[HSE] cubic ScF3: V/N = 16 Å3/atom [measured: volume 16.15 Å³/atom (300 K, diffraction)]
[r²SCAN+rVV10, with faces that a learned potential relaxed and DFT didn't] AgAl3V2O10 in R-3m: E_f (5 nm NP, from slabs relaxed by MLIP, not DFT) = -2.553 eV atom⁻¹
[LDA] NiAg2Zn5 in Amm2: calculated band-gap energy = 0.0 eV
[r²SCAN] Sm3SbO7 in Cmcm: shear modulus G = 89 GPa, E = 226 GPa
[HSE] PbCoMnF6 in R3: V/N = 15 Å3/atom
[r²SCAN] Cu16Sb2Si7Se23(001) in P1 (remark: may be polar): surface formation energy = 0.3 J/m^2
[HSEsol] ZnAl4SiAs6 in I-42d: calculated band-gap energy = 1.9 eV
[r²SCAN] ilmenite NaSbO3 in R-3: ρ_calc = 4.94 g/cm^3, ΔE vs. competing phases = -86 meV per atom, cohesive energy per atom = 4.22 eV atom⁻¹ [measured: density 4.82 g/cm³ (brizziite, specific gravity)]
[r²SCAN+rVV10] Ra4BaO5 in R-3m: V/N = 22 Å3/atom
[HSE] NiSiTeO6 in P312: formation energy from the elements = -1.7 eV atom⁻¹
[r²SCAN] LiMoO2 in P-1, (021) surface: surface formation energy = 1.6 J/m^2
[rev-vdW-DF2] Bi13Te12Se4Cl8 in R-3m: calculated band-gap energy = 0.0 eV
[r²SCAN+U] Fe4B6O13 in I-42m: formation energy from the elements = -2.3 eV atom⁻¹
[r²SCAN] TiGeSb(001) in P4/nmm, slab: large: E_ads(H) from r2SCAN = -0.09 eV
[HSE] Mg2CdZn2S5 in Pm, carriers: holes: m_h* in the lightest direction (HSE06) = 0.30 m₀, assured valence-band density of states effective mass at the HSE06 level = 1.10 m₀, hole Fermi surface complexity factor (HSE06) = 1.9, assured N_v*K* for holes (HSE06) = 1.9, HSE06 minimum direct VB1–VB2 splitting near the VBM = 0.13 eV
[r²SCAN] Pd3Au3Zn2Al4(01-14) in P-3m1: surface formation energy = 1.0 J/m^2
[r²SCAN] Ba2Mg14Pt8Cu21 in P-3m1: ρ_calc = 7.93 g/cm^3, ΔE vs. competing phases = 28 meV per atom, cohesive energy per atom = 3.83 eV atom⁻¹, Fermi-level density of states = 0.33 per eV per atom
[r²SCAN+rVV10] Te2S3O13 in C2: ρ_calc = 3.58 g/cm^3, ΔE vs. competing phases = 46 meV per atom, cohesive energy per atom = 4.05 eV atom⁻¹
[HSE] Mg2VO3 in I4/mmm: calculated minimum direct energy gap = 3.71 eV
[HSE] Zn3N2 in R-3m: calculated band-gap energy = 0.3 eV [measured: Zn3N2 (anti-bixbyite, Ia-3): optical gap 1.49 eV (direct; sputtered polycrystalline film with about 5 at.% oxygen, Tauc plot)]
[r²SCAN] CoPd in R-3m: V/N = 13 Å3/atom
[r²SCAN+rVV10] K4(HNO3)3(NO3)4 in R3, spin-unpolarized: V/N = 13 Å3/atom
[r²SCAN] Co2PdO4 in P-3m1: ρ_calc = 6.73 g/cm^3, ΔE vs. competing phases = 75 meV per atom, cohesive energy per atom = 4.60 eV atom⁻¹, Fermi-level density of states = 0.33 per eV per atom
[r²SCAN] AcVO4(112) in I41/a: surface formation energy = 0.8 J/m^2
[r²SCAN] FeSbSe(010) in P21/c (remark: on (010), next to Fe and Sb): activation barrier E_a for dissociative adsorption of H2(g) calculated with the r2SCAN functional = 0.55 eV, DFT-r2SCAN reaction barrier for H2 dissociation from the adsorbed molecular precursor = 1.17 eV, transition-state energy E_TS for dissociative adsorption of H2 (r²SCAN) = 0.55 eV, E_ads(dissociated H2, adjacent fragments, r2SCAN) = -0.16 eV
[r²SCAN] tetragonal Pt3Al(101) in P4/mbm (remark: on (101), with the saddle 0.26 eV below the gas): activation barrier E_a for dissociative adsorption of H2O(g) calculated with the r2SCAN functional = 0.00 eV
[r²SCAN+rVV10] Fr2AgVSe4 in Fddd: calculated band-gap energy = 1.3 eV
[r²SCAN+rVV10] olivine-type Mg2SiS4: shear modulus G = 34 GPa, E = 87 GPa
[r²SCAN+rVV10] GeS2(001) in I-4: surface formation energy = 0.3 J/m^2
[the study of a defect in HSE06 (with r²SCAN's lattice and size correction)] Li2SnO3 in C2/c, F on the O site (F_O): dopant donor level below the CBM (HSE06) = 0.17 eV, HSE06 acceptor ionisation energy of the defect, measured from the top of the valence band = 4.43 eV, deepest defect energy level above the VBM or below the CBM, whichever is closer (DFT-HSE06) = 0.17 eV
[HSE] NaSrBiO3 in P21/c: calculated minimum direct energy gap = 3.66 eV
[r²SCAN+rVV10] NaAgAl2O4 in P-3m1: K_0 = 164 GPa